Computed values

| compound | space group | case | method | remark | result | experiment |
|---|---|---|---|---|---|---|
| tetragonal MnFePt6 | No. 123 | - | PBEsol | - | electronic density of states near the Fermi level (within about 0.2 eV) 0.816 states/eV per atom; degree of spin polarisation around E_F 3.39 %; largest on-site spin moment 3.837 μ_B | - |
| wurtzite cadmium selenide | - | - | GW (G0W0 from PBE) | - | calculated VBM–CBM gap 1.2 eV | band gap 1.73 eV (wurtzite) |
| rhombohedral GeZrN2 | No. 166 | - | optB88-vdW | - | bulk modulus B 154 GPa | - |
| orthorhombic CoPd2Si6 | No. 71 | - | PET-OMat-S (machine-learned potential) | - | bulk modulus B 135 GPa | - |
| CaFe2O4 | Cmcm | +1% uniaxial strain along [001] | PBEsol | - | cell parameter a 3.048 Å; lattice parameter b 9.562 Å; cell length c 9.830 Å; ρ 5.002 g/cm^3; mean nearest-neighbor separation 1.993 Å; shortest bond length from O to its first coordination sphere 1.896 Å | unstrained CaFe2O4 (Pnma): density 4.68 g/cm³ |
| Nb3VSe6 | P6322 | +2.25% uniaxial strain along [1-100], other dimensions held | PBEsol | - | electronic density of states near the Fermi level (within about 0.4 eV) 0.208 states/eV per atom; degree of spin polarisation around E_F 62.07 %; largest on-site spin moment 1.770 μ_B; strain-induced change in total energy 4.958 meV atom⁻¹; σ (uniaxial, tension positive) 3.789 GPa | - |
| hexagonal Mn5Ga3 | No. 193 | - | PET-OMat-S (machine-learned potential) | - | minimum optical phonon frequency ω_min at the Γ point (imaginary modes negative) 50.43 cm^-1 | - |
| orthorhombic P2O3 (phosphorus trioxide) | No. 56 | - | LAK | - | calculated VBM–CBM gap 2.7 eV | - |
| WReSe4 | - | nanosheet, strained +3.6% along both in-plane axes | PBEsol | - | work function φ 4.8 eV | - |
| PbSe (lead selenide) | - | nanosheet, using the SnSe cell parameters | PBE | - | electron affinity (EA) 3.2 eV | - |
| cubic Ba2YNbO6 (BYNO) | No. 225 | - | GW (G0W0 from PBEsol) | - | calculated minimum direct energy gap 4.466 eV | band gap 3.8 eV (powder, diffuse reflectance) |
| orthorhombic Ni2GeSi | No. 31 | uniaxial [010] strain of -1% | PBEsol | - | electronic density of states near the Fermi level (within about 0.2 eV) 0.281 states/eV per atom; strain-induced change in total energy 0.806 meV atom⁻¹; σ (uniaxial, tension positive) -1.810 GPa | - |
| tetragonal Sr2TiRuO6 | No. 123 | +3.6% equibiaxial strain in (100) | r2SCAN | - | magnetic moment per atom 0.2 μ_B/atom | - |
| monoclinic Ta3W2C5 | No. 12 | - | WC | - | cell volume per atom 11 A^3/atom | - |
| trigonal TaW2MoN4 | No. 164 | - | rSCAN | doubtful: it includes the strain energy of another functional's geometry | formation enthalpy -0.6 eV atom⁻¹ | - |
| tetragonal La2Mn3AuSi4 | No. 115 | +1.5% equibiaxial strain in (001) | r2SCAN | - | electronic density of states near the Fermi level (within about 0.2 eV) 0.532 states/eV per atom; degree of spin polarisation around E_F -13.33 %; largest on-site spin moment 3.531 μ_B | - |
| monoclinic SiSn | No. 8 | uniaxial [010] strain of +0.75% | GFN1-xTB (tight binding) | - | strain-induced change in total energy 0.307 meV atom⁻¹; σ (uniaxial, tension positive) 0.525 GPa | - |
| tetragonal ZrS2 (zirconium disulfide) | No. 141 | - | PBE+D3(BJ) | - | total energy with respect to the Fm-3m structure -119.0 meV atom⁻¹ | - |
| LiMnF5 | C2/c | - | PBE+U | - | cell parameter a 7.656 Å; lattice parameter b 7.929 Å; cell length c 7.330 Å; interaxial angle β in the conventional cell 120.1 degrees | - |
| trigonal TiSnS4 | No. 156 | - | MACE-MPA-0+D3(BJ) (machine-learned potential) | - | bulk modulus B 46 GPa | - |
| InAl2F9 | P4/mmm | at 6 GPa | PBEsol | - | cell parameter a 3.785 Å; cell length c 11.14 Å; ρ 3.535 g/cm^3; mean nearest-neighbor separation 1.833 Å; shortest bond length from Al to its first coordination sphere 1.750 Å; d_max from Al to its first coordination shell 1.892 Å | - |
| hexagonal Mn2IrCoGe2 | No. 187 | - | PBE | - | magnetic moment per atom 1.0 μ_B/atom | - |
| orthorhombic Ba3ZrTi2O9 | No. 25 | at p = 4 GPa | HSE06 | - | calculated minimum direct energy gap 4.010 eV | - |
| hexagonal CdS (cadmium sulfide) | No. 194 | - | TPSS | - | calculated minimum direct energy gap 0.938 eV | CdS (greenockite, P63mc): band gap 2.4 eV |
| trigonal TiO2 (titanium dioxide) | No. 154 | - | PET-OMAD-S (machine-learned potential) | without LO-TO splitting | highest phonon wavenumber at q = 0 (without LO–TO splitting) 967 cm^-1 | TiO2 (rutile, P42/mnm): highest zone-centre phonon 826 cm⁻¹ (Raman-active B2g mode) |
| tetragonal BaSrO4 | No. 97 | - | PBEsol+D3 | - | hole conductivity effective mass (directional harmonic mean) 1.201 mₑ | - |
| tetragonal BaHg2P2 | No. 139 | - | PW91 | - | cell volume per atom 24 A^3/atom | - |
| rhombohedral Zr5Al2C3 | No. 166 | uniaxial [0001] strain of -2.4% | SCAN | - | electronic density of states near the Fermi level (within about 0.2 eV) 0.254 states/eV per atom; strain-induced change in total energy 7.105 meV atom⁻¹; σ (uniaxial, tension positive) -5.743 GPa | - |
| BaCuGaH6 | F-43m | - | PBE | - | cell volume per atom 12 A^3/atom | - |
| WSSe | - | nanosheet | LDA | - | calculated minimum direct energy gap 1.882 eV | - |
| cubic Cd3Zn3P4 | No. 215 | - | PET-OMat-S (machine-learned potential) | - | minimum optical phonon frequency ω_min at the Γ point (imaginary modes negative) 27.81 cm^-1 | - |
| rhombohedral Mg2Zn3O5 | No. 160 | - | PBEsol | - | cell parameter a 3.232 Å; cell length c 39.31 Å; ρ 4.549 g/cm^3; mean nearest-neighbor separation 1.970 Å; shortest bond length from O to its first coordination sphere 1.964 Å; d_max from O to its first coordination shell 1.985 Å | - |